1. RbBr in F-43m: DFT (PBEsol) static dielectric constant 3.4; vs experiment: RbBr (rock salt, Fm-3m): static permittivity = 5
2. HgF2 in Fm-3m, under 10 GPa pressure: DFT (PBEsol) lowest optical phonon at the zone centre (negative if imaginary) 244.2 cm⁻¹
3. SiCO4 in P6_3mc: r2SCAN meta-GGA (remark: doubtful: it includes the strain energy of another functional's geometry) formation energy -1.81 eV per atom
4. B2 ZnY in Pm-3m: DFT (PBE) volume 22.9 Å³ per atom; vs experiment: volume = 22.56 Å³/atom (diffraction)
5. ordered Ge0.5Si2.5N4 in Pm, -2.25% axial strain in the [001] direction: GFN1-xTB (tight binding) energy relative to the unstrained cell 3.992 meV/atom, uniaxial stress, positive in tension -4.816 GPa
6. HfVCN in R3m: DFT-LDA density of states within about 0.2 eV of the Fermi level 0.438 states/eV per atom, mean Fermi velocity 4.109 10⁵ m/s
7. T′-Ni3La4O8, (100)-plane biaxial strain: -1%: MACE-MPA-0 (machine-learned potential) energy relative to the unstrained cell 1.205 meV/atom, mean in-plane stress, positive in tension -1.391 GPa
8. ordered Sn0.5Ge0.5 in R3m: DFT (PBEsol) volume 28.8 Å³ per atom
9. C2Si3 in Cm, -3.6% uniaxial strain along [100], other dimensions held: non-SCC DFTB (tight binding) energy relative to the unstrained cell 8.536 meV/atom, uniaxial stress, positive in tension -6.266 GPa
10. AlYN2 in R-3m: mBJ electron effective mass 0.41 electron masses
11. ordered Sn0.5Si0.5O2 in P6_3mc: SevenNet-l3i5 (machine-learned potential) formation energy -1.98 eV per atom
12. B2 RhY in Pm-3m, -2.25% [001] uniaxial strain, lateral dimensions fixed: PET-OMAD-S (machine-learned potential) (remark: without LO-TO splitting) highest zone-center phonon 156 cm⁻¹
13. PdCo in P-6m2: DFT (PBEsol) formation energy 0.11 eV per atom
14. VTaS2Se2, 2D sheet: WC calculated band gap 0.00 eV
15. B2 WMo in Pm-3m, started as P4/mmm: EAM (force field) shear modulus (Hill average) 137.4 GPa, Young's modulus (Hill average) 356.9 GPa, elastic constant C11 488.1 GPa, elastic constant C12 199.1 GPa, elastic constant C44 132.9 GPa, energy relative to the CsCl type structure 0.00 meV/atom
16. LiAlS2 in P3m1: PET-MAD-S 1.6 (machine-learned potential) shear modulus (Hill average) 21.02 GPa, Young's modulus (Hill average) 54.29 GPa, elastic constant C11 91.86 GPa, elastic constant C12 38.52 GPa, elastic constant C13 20.01 GPa, elastic constant C33 62.74 GPa
17. ordered YTa0.5Nb0.5O4 in C2, -3% axial strain in the [010] direction: DFT (PBE) energy relative to the unstrained cell 7.251 meV/atom, uniaxial stress, positive in tension -6.104 GPa
18. Ge2BiSbTe5 in P1, P1 configuration, 67% heteroatomic pairs: PBEsol+SOC (remark: doubtful: it includes the strain energy of another functional's geometry) formation energy -0.08 eV per atom
19. RuMoSi in F-43m: DFT-LDA volume 15.6 Å³ per atom
20. MoW2ZrN4 in P3m1: PET-OMat-S (machine-learned potential) formation energy -0.58 eV per atom
21. ordered PtNiGe0.5Si1.5 in Pm, (001)-plane biaxial strain: +1.6%: DFT (PBEsol) density of states within about 0.2 eV of the Fermi level 0.232 states/eV per atom, energy relative to the unstrained cell 5.803 meV/atom, mean in-plane stress, positive in tension 4.173 GPa
22. Ta2NbC3 in C2/c: PET-OMat-S (machine-learned potential) transverse speed of sound in a polycrystal 3.793 km/s, elastic Debye temperature 559.5 K
23. ScPb2TaO6 in Amm2, +2.4% biaxial strain in the (010) plane: DFT (PBEsol) energy relative to the unstrained cell 10.47 meV/atom, mean in-plane stress, positive in tension 4.899 GPa
24. orthorhombic RuZrP, -0.5% axial strain in the [001] direction: r2SCAN meta-GGA density of states within about 0.4 eV of the Fermi level 0.509 states/eV per atom, energy relative to the unstrained cell 0.314 meV/atom, uniaxial stress, positive in tension -1.448 GPa